DFT results

r²SCAN+rVV10 gives cubic Pt3PbH (space group Pm-3m) an energy of formation of 0.08 eV/atom. r²SCAN+rVV10 gives CsLaCdS3 (space group Cmcm) an energy of formation of -1.72 eV/atom. r²SCAN+U gives monoclinic lithium manganate (space group P2/m) an energy of formation of -1.97 eV/atom. In experiments on LiMn2O4 (Fd-3m), the formation enthalpy is -1381 kJ/mol, or -2.044 eV/atom (298 K). r²SCAN gives CaCo3 (space group R-3m) an energy of formation of 0.12 eV/atom. r²SCAN gives orthorhombic PaSiTe (space group Pmma) an energy of formation of -0.72 eV/atom. r²SCAN+rVV10 predicts that orthorhombic PbSnO2 (space group Pmma) has an energy of formation of -1.36 eV/atom. r²SCAN+D4 predicts that 1T-Nb2CS2 (space group P-3m1) has an energy of formation of -1.05 eV/atom. r²SCAN gives Ba2SeS (space group R-3m) an energy of formation of -2.40 eV/atom.